Simulation summary

Calculations on Na₃Li(CO₃)₂ (space group #12) with DFT-r2SCAN yield a volume of 10.4 Å³ per atom. With DFT-r2SCAN, we obtain for neodymium nickel arsenide (NdNi₂As₂) (space group #139) a formation energy of -0.86 eV per atom. Calculations on K₅Na(IO₃)₆ (space group #1) with DFT-r2SCAN yield a formation energy of -1.01 eV per atom. With DFT-PBE, we obtain for LaMg₃ intermetallic (space group #225) a volume of 26.5 Å³ per atom. Experiment gives it a volume of 26.16 Å³/atom (diffraction). With DFT-PBEsol, we obtain for a 10-µm-thick wurtzite GaN drift layer doped at 7×10¹⁵ cm⁻³ an energy above the binaries of 0.0 meV per atom. Calculations on Th₂TlC₂Te₂ (space group #14) with DFT-HSE06 yield a theoretical band gap of 0.00 eV. Calculations on Cs₂Ag₂GeS₄ (space group #13) with DFT-r2SCAN yield a formation energy of -0.77 eV per atom. Calculations on LaScPt (space group I4/mmm) with DFT-r2SCAN yield a density of 8.48 g/cm³, an energy above competing phases of 30 meV/atom, a cohesive energy of 5.50 eV/atom and a states at Fermi level of 0.77 per eV per atom.